Calculated properties

[PBEsol+U] SnTiMn₂O₆ (space group R3), substitutional bismuth on the titanium site (Bi_Ti), 1/4 substitution: total magnetic moment per cell = 1.001 μB, largest on-site spin moment = 4.635 μB
[PBE+D3(BJ)] CdCl₂ (cadmium chloride) (space group R-3m), 2D slab, 1L: electron affinity = 4.06 eV
[DFT-r2SCAN] Ac (actinium), film with its surfaces parallel to the (110) planes, thickness ≈ 10 Å, Y substituted for the outermost Ac: DOS near EF (about ±0.2 eV) = 1.610 states/eV per atom
[RPBE] scheelite-type HfSiO4 (space group I41/a), (001) surface, 7.9 Å film: electron affinity = 2.63 eV
[AM05] Ti₂HfN₃ (10-10) surface (space group P-3m1), 7.9 Å thick film: DOS near EF (about ±0.2 eV) = 0.497 states/eV per atom
[DFT-PBEsol] SnSiGeC₃ (space group Cm): average distance d_avg from Si to the 4 nearest atoms = 1.937 Å, average distance d_avg from Ge to the 4 nearest atoms = 2.023 Å
[DFT (LDA)] Mo₂S₃Se (space group Pmn2₁), 2D slab, 1L (remark: doubtful: it includes the strain energy of another functional's geometry): formation energy per atom = -0.96 eV/atom
[DFT-HSE06] AgSrN (space group P42/mmc), C substituting for N, 1 in 8: computed electronic gap between occupied and empty levels = 0.000 eV
[DFT-PBE] PtSb, film with its surfaces parallel to the (10-10) planes, thickness ≈ 11 Å, Sn substituted for the outermost Sb: average nearest-neighbour interatomic distance = 2.738 Å, thickness between the outermost atoms = 9.405 Å, first-neighbor distance from a substitutional site to the film's host atoms = 2.798 Å
[HSE06@PBE] MoSeTe (space group P-3m1), sheet, 3 layers: computed bandgap energy = 0.99 eV
[DFT-PBEsol] WMoGe4 (space group Cmme), (110) surface, 8.1 Å film: average nearest-neighbour interatomic distance = 2.533 Å, separation of the film's two opposite outermost atomic planes = 7.493 Å, shortest interatomic distance = 2.477 Å
[PET-OMAD-S (machine-learned potential)] Li2RuSb2 (space group Cmcm): bulk modulus B = 44 GPa
[DFT-PBE] BN (space group F-43m): lattice parameter a = 3.624 Å, ρ = 3.463 g/cc, average nearest-neighbour interatomic distance = 1.569 Å, shortest interatomic distance = 1.569 Å; vs expt.: a = 3.616 Å (cubic, 300 K), density 3.48 g/cm³ (cubic (β))
[PET-OMat-S+D3(BJ) (machine-learned potential)] Sb4Se3Te3 (space group P-1), Cl substituting for Se (6-fold site), 1 in 9: energy of substitution = -0.71 eV
[PET-MAD-S 1.6 (machine-learned potential)] Ga₈ZnPt (010) surface (space group C222), 17.3 Å thick film: surface energy γ = 0.77 J/m²
[rev-vdW-DF2] HfSnO₃ (space group R-3), 2D slab, thickness of 2 layers: ionization energy = 5.21 eV
[DFT-PBEsol] Ta₃SiC₄ (space group P-43m), neutral vacant silicon site (Vac_Si), 32-site supercell: average displacement of first-nearest-neighbor atoms away from the defect site = 0.304 Å, maximum host-atom displacement Δr_max = 0.304 Å
[DFT-PBE] Al₂Ga₅In₃Sb₁₀ (space group Pm): V/N = 32.0 Å^3/atom
[DFT (LDA)] 3R-molybdenum diselenide (space group R3m), 2D slab, thickness of 3 layers (remark: doubtful): electron affinity = 4.39 eV
[DFT-PBEsol] TaNbAsP (space group Imm2), (010) surface, 6.8 Å film: average nearest-neighbour interatomic distance = 2.498 Å, separation of the film's two opposite outermost atomic planes = 5.575 Å, shortest interatomic distance = 2.452 Å
[PBEsol+D3] alpha-quartz silica, neutral native oxygen interstitial (Oᵢ), 27-site supercell: computed widest band gap in the vicinity of the Fermi level = 4.702 eV, computed electronic gap between occupied and empty levels = 4.702 eV; vs expt.: undoped SiO2 (quartz, P3121): band gap 9.0 eV (approximate)
[DFT-PBE] AlGaN₂ (space group Pmn2₁): computed bandgap energy = 2.95 eV
[DFT-PBE] Hf3Ti2N5 (space group R-3m), neutral Hf vacancy (site 1 of 2), 40-atom cell: average displacement of first-nearest-neighbor atoms away from the defect site = 0.072 Å, maximum host-atom displacement Δr_max = 0.109 Å
[DFT-r2SCAN] Ta₃HfC₄ (space group Pm-3m), neutral hafnium antisite on the tantalum site (Hf_Ta), 32-atom supercell, elemental reference states: E_form = -1.10 eV
[vdW-DF-cx] Al₂CuCo (space group P4/mmm) (remark: doubtful: it includes the strain energy of another functional's geometry): formation energy per atom = -0.42 eV/atom
[DFT-PBEsol] MoW₂Si₆ (001) surface (space group C222), 13.2 Å thick film: WF = 4.32 eV
[DFT-r2SCAN] δ′-dititanium nitride (101) surface, 11.2 Å thick film: WF = 2.80 eV
[DFT-PBEsol] NiPtK₄H₄ (space group P4/mmm): computed electronic gap between occupied and empty levels = 0.077 eV
[DFT-PBE] MoWTaN₃ (space group P3m1): DOS near EF (about ±0.4 eV) = 0.492 states/eV per atom
[r2SCAN+D3(BJ)-ATM] Hf2ZrS6 (space group P-3m1), As substituting for S (site 1 of 3), 1 in 24 (remark: doubtful: the moment doesn't fit the electron count, so bands are partly filled on this k-mesh): total magnetic moment per cell = 0.750 μB, largest on-site spin moment = 0.220 μB
[PET-OMAD-S+D3(BJ) (machine-learned potential)] 3R-tungsten disulfide (space group R3m): V/N = 16.5 Å^3/atom; vs expt.: volume 17.74 Å³/atom (diffraction)
[DFT-r2SCAN] WTi₃Si₈ (space group C2), neutral vacant titanium site (Vac_Ti) (site 2 of 2), 36-atom supercell, elemental reference states: E_form = 2.01 eV